{"compound": "Sc₃RhO₆", "space_group": "No. 146", "method": "r2SCAN+rVV10", "average volume per atom [A^3/atom]": 11.3}
{"compound": "YBi₃Te₄", "space_group": "No. 221", "method": "PBE", "average volume per atom [A^3/atom]": 33.8}
{"compound": "OsSe2", "space_group": "Pnnm", "measured": "OsSe2 (Pa-3): volume = 17.52 Å³/atom (diffraction)", "method": "r2SCAN+rVV10", "average volume per atom [A^3/atom]": 18.4}
{"compound": "TiTa₂", "space_group": "No. 164", "method": "r2SCAN", "average volume per atom [A^3/atom]": 17.8}
{"compound": "ordered NaAsSe₀.₅S₁.₅", "space_group": "No. 1", "method": "r2SCAN", "average volume per atom [A^3/atom]": 24.4}
{"compound": "Li3TiS3Br", "space_group": "Pmm2", "method": "r2SCAN+rVV10", "average volume per atom [A^3/atom]": 17.2}
{"compound": "CaSnS₂", "space_group": "No. 141", "method": "vdW-DF-cx", "average volume per atom [A^3/atom]": 23.4}
{"compound": "Zr₃As₂Se", "space_group": "No. 71", "method": "r2SCAN", "average volume per atom [A^3/atom]": 20.6}
{"compound": "SmPdP", "space_group": "No. 194", "method": "r2SCAN", "average volume per atom [A^3/atom]": 19.6}
{"compound": "Hf₃Hg₂B₄", "space_group": "No. 164", "method": "LDA", "average volume per atom [A^3/atom]": 13.0}
{"compound": "sodium tungstate", "space_group": "No. 15", "measured": "Na2WO4 (Fd-3m): volume = 13.59 Å³/atom (298 K, diffraction)", "method": "r2SCAN+rVV10", "average volume per atom [A^3/atom]": 12.5}
{"compound": "RbNbWO₆", "space_group": "No. 9", "method": "r2SCAN", "average volume per atom [A^3/atom]": 15.7}
{"compound": "Mg₃Co(CN)₃", "space_group": "No. 176", "method": "r2SCAN", "average volume per atom [A^3/atom]": 12.0}
{"compound": "barium cyanamide", "space_group": "No. 194", "method": "PBEsol", "average volume per atom [A^3/atom]": 19.9}
{"compound": "cesium zinc borate fluoride", "space_group": "No. 155", "method": "r2SCAN", "average volume per atom [A^3/atom]": 17.5}
{"compound": "CaAg2(CN)4", "space_group": "P2/m", "method": "r2SCAN", "average volume per atom [A^3/atom]": 18.7}
{"compound": "NaGeN", "space_group": "No. 186", "method": "HSE06", "average volume per atom [A^3/atom]": 14.2}
{"compound": "Hg₃AsSe₄I", "space_group": "No. 186", "method": "r2SCAN+rVV10", "average volume per atom [A^3/atom]": 28.9}
{"compound": "LaRh₂Ge₇", "space_group": "No. 65", "method": "r2SCAN", "average volume per atom [A^3/atom]": 19.9}
{"compound": "ordered Ta₀.₅Nb₀.₅SCl", "space_group": "No. 6", "method": "vdW-DF-cx", "average volume per atom [A^3/atom]": 19.0}
{"compound": "CuScTe2", "space_group": "C2/m", "method": "HSE06+D3", "average volume per atom [A^3/atom]": 23.7}
{"compound": "half-Heusler LiMgBi", "space_group": "No. 216", "method": "r2SCAN+rVV10", "average volume per atom [A^3/atom]": 25.5}
{"compound": "Rh₂Ag₅AlSi₂", "space_group": "No. 123", "method": "r2SCAN", "average volume per atom [A^3/atom]": 15.4}
{"compound": "LiCaP", "space_group": "No. 62", "method": "r2SCAN", "average volume per atom [A^3/atom]": 19.0}
{"compound": "KCN₄", "space_group": "No. 12", "method": "HSE06+D3", "average volume per atom [A^3/atom]": 13.6}
{"compound": "CaLa₃H₈", "space_group": "No. 221", "method": "r2SCAN", "average volume per atom [A^3/atom]": 14.7}
{"compound": "ordered Cs₀.₅K₀.₅ScO₂", "space_group": "No. 6", "method": "r2SCAN", "average volume per atom [A^3/atom]": 15.0}
{"compound": "KHfS2", "space_group": "R-3m", "method": "PBE", "average volume per atom [A^3/atom]": 22.3}
{"compound": "SrPtRh₂O₆", "space_group": "No. 63", "method": "r2SCAN", "average volume per atom [A^3/atom]": 14.0}
{"compound": "LiBeBN₂", "space_group": "No. 8", "method": "r2SCAN", "average volume per atom [A^3/atom]": 8.9}
{"compound": "Mg2MnAsN", "space_group": "P4/mmm", "method": "r2SCAN", "average volume per atom [A^3/atom]": 14.7}
{"compound": "Pd₂SnWS₄", "space_group": "No. 121", "method": "r2SCAN+rVV10", "average volume per atom [A^3/atom]": 20.7}